First-principles data

Within PBE, InGaO3(0001) [R-3] (14.3 Å film) is found to have an EA of 4.57 eV.
A two-dimensional crystal of MgIn2Se4 [R-3m] (1 layer) was studied in r²SCAN, where its EA equals 4.33 eV.
Within PBE, a two-dimensional crystal of PtS2 [P-3m1] (2 layers) is found to have an EA of 4.73 eV.
Within PBEsol, a two-dimensional crystal of MoO3-II (2 layers) is found to have an EA of 6.67 eV. In the lab, MoO3 (Pnma) shows an electron affinity of 6.4 eV.
Within LDA, a sheet of Mo2Te3S [Cm] (2 layers) (remark: doubtful) is found to have an EA of 3.98 eV.
A two-dimensional crystal of ordered SnSe0.25S1.75 was studied in PBE (remark: doubtful), where its EA equals 5.04 eV.
alpha-Al2O3(0001) [R-3c] (4.4 Å film) was studied in PBEsol+D3(BJ), where its EA equals 2.23 eV. Experiment gives Al2O3 (phase not stated) an electron affinity of 1.92 eV.
Within PBE+D3(BJ), a two-dimensional crystal of MoSSe [P6_3mc] (3 layers) (remark: doubtful) is found to have an EA of 3.60 eV.
LiCaN(010) [Pnma] (5.4 Å film) was studied in PBEsol, where its EA equals 2.71 eV.
A two-dimensional crystal of In4TeSe2S was studied in LAK (remark: doubtful), where its EA equals 4.09 eV.
AlBN2(11-20) [P3m1] (5.7 Å film) was studied in r²SCAN, where its EA equals 2.41 eV.
Within PBE, the (0001) surface of beta-Ge3N4 [P63/m] (6.2 Å film) is found to have an EA of 5.20 eV.
The (110) surface of ZnTe [F-43m] (10.9 Å film) was studied in WC, where its EA equals 3.62 eV. As measured, ZnTe (zincblende, F-43m) has an electron affinity of 3.53 eV (300 K).
PbSi2C3(100) [Imm2] (6.5 Å film) was studied in PBE+D3, where its EA equals 4.73 eV.
Within HSE06@PBE, wurtzite GaAs(10-10) (13.9 Å film) is found to have an EA of 3.74 eV. Experimentally, GaAs (cubic, F-43m) has an electron affinity of 4.07 eV.
The (10-10) surface of AlIn2Ga3As6 [P31m] (18.4 Å film) was studied in HSE06@PBE, where its EA equals 3.88 eV.
Within PBEsol, a sheet of HfSSe [P2/m] (2 layers) is found to have an EA of 5.31 eV.
Ga3AlIn2N6(10-10) [P31m] (14.8 Å film) was studied in RPBE, where its EA equals 3.92 eV.
In3Al3P3Sb2As(10-10) [P31m] (12.6 Å film) was studied in RPBE+D3, where its EA equals 3.86 eV.
Within HSE06, NaCl-type CaTe(001) (15.7 Å film) is found to have an EA of 2.63 eV. Experimentally, CaTe (Fm-3m) has an electron affinity of 3.53 eV (temperature dependence of conductivity and thermionic emission).
Within PBE, wurtzite InAs(10-10) (7.5 Å film) is found to have an EA of 4.14 eV. As measured, InAs (zincblende, F-43m) has an electron affinity of 4.9 eV (298 K).
Within AM05, monoclinic NaOH(110) [P2_1/m] (9.4 Å film) is found to have an EA of 0.84 eV.
The (110) surface of VCoSi [F-43m] (15.3 Å film) was studied in r²SCAN, where its EA equals 4.42 eV.
The (010) surface of Nb2O5 [Pmmn] (12.9 Å film) was studied in r²SCAN, where its EA equals 4.31 eV. Measurements on Nb2O5 (phase not stated) find an electron affinity of 4.25 eV (from conduction band minimum versus vacuum).